Co2MnGd2 (Immm, #71)
functional: GGA-PBEsol
remark: not the ground state
E_f: -0.1 eV/atom

AlGaHf (P4/nmm, #129)
functional: MACE-MPA-0 (machine-learned potential)
E_f: -0.4 eV/atom

PbMn4Ca2Ge3 (Amm2, #38), keeping the Ba2Mn4PbGe3 lattice
functional: GGA-PBEsol
frequency of the lowest Γ-point optical mode (negative values denote imaginary frequencies): 54.54 cm-1

SiP (R-3m, #166), -1% (0001) biaxial strain
functional: rev-vdW-DF2
average volume per atom: 20 Å3/atom
expt.: unstrained SiP (Cmc21): volume = 20.64 Å³/atom (293 K, diffraction)